DFT results

Q: What does PET-OMat-S (machine-learned potential) give for orthorhombic CaMgScGe₂ in Cmmm?
A: The volume is 21.7 Å³/atom.

Q: What does SevenNet-0 (machine-learned potential) give for A15 Ta3Au in Pm-3n?
A: The volume is 18.1 Å³/atom.
Experiment gives Ta3Au (Pm-3n) a volume of 17.78 Å³/atom (diffraction).

Task: estimate the SCAN result for FeW3 in Fm-3m (remark: doubtful: it includes the strain energy of another functional's geometry).
Answer: E_f 0.16 eV per atom

Q: What does r²SCAN+rVV10 give for a neutral S-on-Ni antisite in NiPS3 in C2/m (30-atom cell, from the pure elements) (remark: doubtful: it includes the strain energy of another functional's geometry)?
A: The defect formation enthalpy ΔH_f is 3.46 eV.

Q: What does LDA give for tetragonal potassium hexafluoroantimonate in P4₂/mcm?
A: The E_f is -2.67 eV per atom.

Q: What does PET-OMat-S+D3(BJ) (machine-learned potential) give for monoclinic YGaAlN₃ in Cc?
A: The incompressibility is 161 GPa.

Q: What does GGA-PBEsol give for the point defect C_N (site 10 of 16) in triclinic Si₅Ge₇N₁₆ in P1 (1 in every 16 substituted)?
A: The total magnetic moment per cell is 1 μ_B and the largest on-site spin moment is 0.583 μ_B.

Q: What does PBE+D3(BJ) give for a freestanding sheet of monoclinic Sb₄SSe₂Te₃ in Cm (2 monolayers)?
A: The computed E_g is 0.23 eV.